{"compound": "SrBi2TiO6 (strontium bismuth titanium oxide)", "space_group": "R3, no. 146", "method": "DFT-r2SCAN", "harmonic mean of the directional hole effective masses [mₑ]": 2.879, "median energy of optical excitations [eV]": 6.036}
{"compound": "BaSnS3 (barium tin sulfide)", "space_group": "Cmcm, no. 63", "method": "DFT-r2SCAN", "remark": "doubtful: the cell is unstable against strain in DFT", "VRH shear modulus G [GPa]": 28.65, "aggregate Young's modulus Y (VRH) [GPa]": 74.01, "Voigt-Reuss-Hill Poisson ratio ν_VRH": 0.291, "isotropic aggregate VP [km/s]": 4.546, "transverse wave speed cT in a polycrystalline solid [km/s]": 2.466, "elastic-constant Debye temperature TD [K]": 280.8}
{"compound": "MgAl2PbO6", "space_group": "R3", "system": "on the lattice of MgAl2GeO6", "method": "DFT-PBEsol", "VRH shear modulus G [GPa]": 122.7, "aggregate Young's modulus Y (VRH) [GPa]": 318.9, "elastic stiffness coefficient c11 [GPa]": 478.9, "elastic stiffness coefficient c12 [GPa]": 235.6, "elastic stiffness coefficient c13 [GPa]": 164.7}
{"compound": "Fe-Co-Ga compound FeCo4Ga3", "space_group": "R-3m, no. 166", "method": "MS-B86bl", "remark": "doubtful: it includes the strain energy of another functional's geometry", "enthalpy of formation [eV per atom]": -0.31}
{"compound": "A15 Nb3Si", "space_group": "Pm-3n", "system": "+2.4% biaxial strain in the (111) plane, other dimensions held", "method": "DFT (LDA)", "density of states within about 0.2 eV of the Fermi energy [states/eV per atom]": 1.362, "strain energy Es [meV per atom]": 24.15, "average in-plane normal stress (+ tensile, − compressive) [GPa]": 9.569}
{"compound": "gamma-glycine (C2H5NO2)", "space_group": "P31, no. 144", "method": "HSE06+D3", "calculated Eg [eV]": 6.94, "observed": "optical gap = 4.86 eV (UV-vis transmission)"}
{"compound": "SrRuNi3O8 (strontium ruthenium nickel oxide)", "space_group": "R-3m, no. 166", "method": "SOGGA11", "remark": "doubtful: it includes the strain energy of another functional's geometry", "enthalpy of formation [eV per atom]": -0.89}
{"compound": "MgIn2SnO6 (magnesium indium tin oxide)", "space_group": "P-3m1, no. 164", "method": "evGW0@r2SCAN", "calculated Eg [eV]": 1.79}